DFT results

When B3 beryllium monosulfide (-2% biaxial strain in the (110) plane) is calculated with QSGW, the computed bandgap is 4.7 eV. In experiments on unstrained BeS (F-43m), the band gap is 5.5 eV.
When CdI2-type stannic selenide (+2.25% uniaxial strain along [1-100], other dimensions held) is calculated with GW (G₀W₀@HSE06) (remark: doubtful: the step to a band edge, which was taken from another method's bands, may not hold here), the computed bandgap is 1.5 eV. Experiment gives unstrained SnSe2 (P-3m1) a band gap of 1.02 eV.
We ran DFT (PBEsol) on Au2LaZn3 (P6/mmm) and found that its electrical resistivity at 300 K is 30 μΩ·cm.
When Ag8Al (I4/mmm) (-3% biaxial strain in the (110) plane) is calculated with DFT (LDA), the electronic DOS in a window of about ±0.2 eV centered on the Fermi energy is 0.282 states/eV per atom.
When CdCoMg2Zn2 (C2/m) is calculated with r2SCAN+rVV10, the V/N is 16 A^3/atom.
When Mo3W5 (C2) is calculated with DFT (PBEsol) (remark: without LO-TO splitting), the highest-frequency Γ mode without LO–TO splitting is 268 cm^-1.
When Ga3AlN3As (Pm) is calculated with SevenNet-0 (machine-learned potential) (remark: without LO-TO splitting), the highest-frequency Γ mode without LO–TO splitting is 522 cm^-1.
We ran r2SCAN+rVV10 on dicalcium stannate (Pbam) and found that its V/N is 13 A^3/atom. In experiments on Ca2SnO4 (Pbam), the volume is 13.02 Å³/atom (diffraction).
We ran PET-OMat-S (machine-learned potential) on PbSe5Sn4 (R-3m) and found that its elastic stiffness constant C44 is 38.78 GPa, its Hill-averaged Poisson ratio is 0.291, its longitudinal acoustic velocity (polycrystalline average) is 3.486 km s⁻¹, its polycrystalline transverse sound velocity is 1.893 km s⁻¹ and its elastic-constant Debye temperature T_D is 206.6 K.
We ran DFT (r2SCAN) on trigonal barium silicide (P-3m1) (+5.4% shear strain between [0001] and [1-100]) and found that its electrical resistivity at 300 K is 34 μΩ·cm.
When AgBr2Rb (R-3m) is calculated with DFT (LDA), the total (electronic + ionic) dielectric constant is 8.
When hexagonal ZrO (P-62m) is calculated with DFT (PBEsol) (remark: without LO-TO splitting), the highest-frequency Γ mode without LO–TO splitting is 534 cm^-1.
We ran hybrid DFT (HSE06) on BiCdNa (F-43m) and found that its ΔE_f is -0.3 eV atom⁻¹.
When AlCaGaIr (R3m) is calculated with PET-OMAD-S (machine-learned potential), the ΔE_f is -0.6 eV atom⁻¹.
When Pt2RuV (P4/mmm) is calculated with optB88-vdW, the electronic DOS in a window of about ±0.2 eV centered on the Fermi energy is 0.952 states/eV per atom, the mean carrier speed at the Fermi energy is 3.408 10⁵ m/s, the spin polarisation of the electronic states near the Fermi level is 34.09 % and the largest local magnetic moment (spin contribution) is 0.461 Bohr magnetons.
We ran DFT (r2SCAN) on Ba2CaO3 (C2/c) (+3.6% shear strain between [001] and [010]) and found that its softest optical mode frequency at q = 0 (negative if unstable) is 44.39 cm^-1, its one-third of the trace of the high-frequency dielectric tensor is 3.710 and its mean long-wavelength refractive index is 1.926.
We ran PET-OMAD-S (machine-learned potential) on CdZn3Se3Te (Pmm2) and found that its V/N is 25 A^3/atom.
When IrRh2V (Ama2) is calculated with r2SCAN+D3(BJ)-ATM+SOC, the V/N is 13 A^3/atom.
We ran DFT (PBEsol) on Cu2MgPt (P4/mmm) and found that its V/N is 13 A^3/atom.
When Se2Te (C2) (-3% uniaxial strain along [010]) is calculated with PET-OMat-S+D3(BJ) (machine-learned potential) (remark: doubtful: it relaxed to a cell whose proportions differ from the given one's by over 8%), the strain energy E_s is 2.047 meV atom⁻¹ and the applied uniaxial stress (σ > 0 for tension) is -0.795 GPa.
When InIrMgZr (F-43m) (-1.5% uniaxial strain along [110]) is calculated with DFT (LDA), the strain energy E_s is 1.593 meV atom⁻¹ and the applied uniaxial stress (σ > 0 for tension) is -1.861 GPa.
When AlO6Sc3 (R3) is calculated with DFT (PBEsol) (remark: doubtful), the reciprocal of the direction-averaged inverse hole effective mass is 1.356 m_e.
We ran MS2 on CaLuS2 (P63/mmc) and found that its electronic DOS in a window of about ±0.2 eV centered on the Fermi energy is 0.336 states/eV per atom.
We ran DFT (PBEsol) on Li2TlGaTe4 (I-4) (+1% uniaxial strain along [001]) (remark: doubtful) and found that its one-third of the trace of the high-frequency dielectric tensor is 9.014 and its mean long-wavelength refractive index is 3.002.